Computed values

Within LDA, InGaBP3 (P3m1, no. 156) (ε = -3% along [0001], all other strain components zero) is found to have a computed direct gap Eg,dir of 0.230 eV.

CuAu-ordered GaAlN2 (at 12 GPa) was studied in DD-r²SCANH, where its computed band gap equals 5.26 eV.

Within PBEsol, SrPtAuZn (R3m) (on the lattice of SrPtCuZn) (remark: without LO-TO splitting) is found to have a highest-frequency Γ mode without LO–TO splitting of 226 cm-1.

Within HSE06, WV2B6 (P6/mmm, no. 191) is found to have a computed band gap of 0.00 eV.

MoV4 (P-1) was studied in PBEsol, where its average volume per atom equals 13.4 A^3/atom.

Ba2LuPO6 (Fm-3m, no. 225) was studied in PBEsol (remark: without LO-TO splitting), where its highest-frequency Γ mode without LO–TO splitting equals 751 cm-1.

Within r2SCAN, MgSnO3 (magnesium metastannate) (P21/m, no. 11) (-0.8% axial strain in the [010] direction) is found to have an E_strain of 0.588 meV/atom and a uniaxial stress (+ tensile, − compressive) of -1.809 GPa.

Within MACE-MPA-0+D3(BJ) (machine-learned potential), Ba2Ag2Bi2Se5S (Pm, no. 6) is found to have a formation enthalpy of -0.93 eV per atom.

Within r2SCAN, TaW4Nb (P-3m1, no. 164) is found to have a density of states N(E) averaged over approximately EF ± 0.2 eV of 0.427 states/eV per atom, a free-carrier plasma energy averaged over all directions of 7.171 eV, a ħω_p,ab of 7.220 eV, a c-axis Drude plasma frequency of 7.072 eV, an orientation-averaged ρλ product of 8.972 10⁻¹⁶ Ω m² and a resistivity–mean free path product in the basal plane of 8.947 10⁻¹⁶ Ω m².

HgAg2I4 (I-42m) was studied in vdW-DF3-opt2, where its formation enthalpy equals -0.50 eV per atom.

BaGd2O3 (C2/m, no. 12) was studied in SevenNet-0 (machine-learned potential), where its G_Hill equals 32.76 GPa, its Young's modulus (Voigt–Reuss–Hill average) equals 87.77 GPa, its Poisson's ratio νH in the Hill approximation equals 0.340, its polycrystalline longitudinal sound velocity equals 4.085 km s⁻¹, its speed of sound (shear waves, polycrystal) equals 2.012 km s⁻¹ and its θD from elastic constants equals 261.1 K.

Rb2GeF4Br2 (I4/mmm, no. 139) (+0.75% biaxial strain parallel to (100)) was studied in r2SCAN, where its E_strain equals 0.295 meV/atom and its mean in-plane normal stress in the tension-positive convention equals 0.250 GPa.

Within PBEsol, LaLuCo2Si2 (Imma, no. 74) (ε = +2.4% along [100], all other strain components zero) is found to have a computed band gap of 0.00 eV.

Within PBEsol, rock-salt ZrN (Fm-3m) is found to have a density of states N(E) averaged over approximately EF ± 0.2 eV of 0.327 states/eV per atom, a mean Fermi velocity ⟨vF⟩ of 10.32 10⁵ m/s, a free-carrier plasma energy averaged over all directions of 8.906 eV and an orientation-averaged ρλ product of 6.609 10⁻¹⁶ Ω m². Measurements on ZrN (Fm-3m) find a plasma energy of 7.66 eV (film, 295 K, Drude-Lorentz fit to published optical spectra).

GeS (germanium(II) sulfide) (Cmcm, no. 63) was studied in LDA, where its density of states N(E) averaged over approximately EF ± 0.2 eV equals 0.076 states/eV per atom.

Fe2As2O7 (C2/m, no. 12) (at the lattice parameters of Fe2P2O7) was studied in mTASK, where its magnetic moment per atom equals 0.73 μB/atom.